DFT results

Within HSE06, rocksalt NSc [Fm-3m, no. 225] (+4.5% [111] uniaxial strain) is found to have a lattice constant a of 4.539 Å, a density of 4.194 g/cm³, a mean distance to the nearest neighbour of 2.270 Å, a shortest distance from N to its first shell of neighbours of 2.270 Å, a longest distance from N to its first shell of neighbours of 2.270 Å and a mean transverse strain of -0.603 %. When unstrained NSc (Fm-3m) is measured, a = 4.498 Å (powder X-ray diffraction). When unstrained NSc (cubic, Fm-3m) is measured, the density is 4.21 g/cm³ (theoretical density).
Within r²SCAN, orthorhombic ordered Cd0.75Hg0.25S0.5Se0.5 [Pmm2, no. 25] is found to have an energy of formation of -0.65 eV per atom.
Within rVV10, W4Se5Te3 [P3m1] is found to have an elastic constant C33 of 54.62 GPa, an elastic constant C44 of 15.25 GPa and a Poisson's ratio (Hill average) of 0.224.
Within HSE06, TaPtSi [P63mc] is found to have a density of states within about 0.2 eV of the Fermi level of 0.456 states/eV per atom.